Calculated properties

HSE06 gives EuAg3Ga (I4mm, no. 107) (remark: doubtful: it relaxed to a cell whose proportions differ from the given one's by over 8%; without LO-TO splitting) an ω_max(Γ) of 175 cm⁻¹.
Experiment gives MgZn3O4 (alloy, P63mc) a band gap of 3.83 eV (film, optical absorption). AM05 gives MgZn3O4 (P-43m, no. 215) (under 4 GPa) a theoretical lowest direct band-gap energy E_dir of 1.493 eV.
r2SCAN gives Sr2OIBr (Ima2, no. 46) (biaxially strained by +0.75% in the (100) plane) a low-frequency dielectric constant of 11.
HSE06 predicts that SrCa3O4 (Pm-3m, no. 221) has an a of 4.901 Å, a crystal density of 3.834 g/cm³ and an average nearest-neighbor distance of 2.451 Å.
In experiments on unstrained CoSn2 (I4/mcm), the volume is 18.42 Å³/atom (diffraction). HSE06 predicts that CoSn2 (Fm-3m, no. 225) (biaxially strained by +0.5% in the (001) plane) has a V/N of 19 A^3/atom.
GAM predicts that HfRhNiCu (Pmmm, no. 47) (biaxially strained by -1.6% in the (001) plane) has a near-Fermi-level density of states (DOS, window half-width ≈ 0.2 eV) of 0.307 states/eV per atom, an avg. Fermi velocity vF of 2.869 10⁵ m/s, a ΔE vs. the undeformed cell of 6.923 meV atom⁻¹ and an average in-plane stress (σxx + σyy)/2 (tensile > 0) of -4.772 GPa.
PBEsol gives CrAlF6 (R-3, no. 148) a V/N of 11 A^3/atom.
HSE06 predicts that LaPdAl (P-6m2, no. 187) (remark: without LO-TO splitting) has an ω_max(Γ) of 266 cm⁻¹.
GW (G0W0 from HSE06) predicts that AuInSe2 (C2, no. 5) has a theoretical VBM–CBM gap of 1.8 eV.
revTPSS gives LaRu2Sb2 (I4/mmm, no. 139) a V/N of 21 A^3/atom.
PBEsol gives InAlO3 (P21/m, no. 11) (remark: without LO-TO splitting) an ω_max(Γ) of 779 cm⁻¹.
When CdTe (F-43m) at ambient pressure is measured, the highest zone-centre phonon is 141 cm⁻¹ (Raman scattering). PBEsol predicts that zinc-blende CdTe (under 3 GPa) (remark: without LO-TO splitting) has an ω_max(Γ) of 158 cm⁻¹.
PBEsol gives BaVAsO6 (P312, no. 149) a stiffness matrix element C13 of 56.33 GPa, a stiffness matrix element C33 of 128.5 GPa, a stiffness matrix element C44 of 36.99 GPa, a polycrystalline Poisson's ratio ν (Hill average) of 0.330, an isotropic aggregate VP of 5.769 km/s and a transverse wave speed cT in a polycrystalline solid of 2.907 km/s.
B3PW91 predicts that Ga4PAsSb2 (Pmm2, no. 25) (+1.5% strain applied along the [010] axis) has a theoretical VBM–CBM gap of 1.0 eV.
PBEsol gives AgCNS (R3m, no. 160) (+1% strain applied along the [1-100] axis) a low-frequency dielectric constant of 6.
r2SCAN gives CoPdCu2In (P3m1) (remark: not the ground state) a V/N of 15 A^3/atom.
In the lab, unstrained MgTe (zincblende, F-43m) shows a band gap of 3.4 eV (direct, low temperature). r2SCAN predicts that B8 MgTe (biaxially strained by +0.5% in the (0001) plane) has a theoretical lowest direct band-gap energy E_dir of 2.605 eV.
HSE06 predicts that Zr3C2N (P-3m1, no. 164) has a formation energy from the elements of -1.4 eV atom⁻¹.
LDA gives TaNbAsP (Imm2, no. 44) a V/N of 16 A^3/atom.
PBEsol predicts that Rb2MgGeTe4 (I-42m, no. 121) (biaxially strained by +1.6% in the (100) plane) (remark: doubtful) has a low-frequency dielectric constant of 10.
PBEsol gives V2CuC (R3m, no. 160) a V/N of 11 A^3/atom.
PBEsol predicts that Y2ScAl6 (P6/mmm, no. 191) has a V/N of 20 A^3/atom.
HISS gives Cd2Si2P3As (C2, no. 5) a theoretical lowest direct band-gap energy E_dir of 2.167 eV.
PBEsol predicts that Ga5Al2As4Sb3 (R3m, no. 160) (biaxially strained by -0.5% in the (10-10) plane) has a lowest ω_opt(Γ) (< 0 if imaginary) of 29.42 cm⁻¹.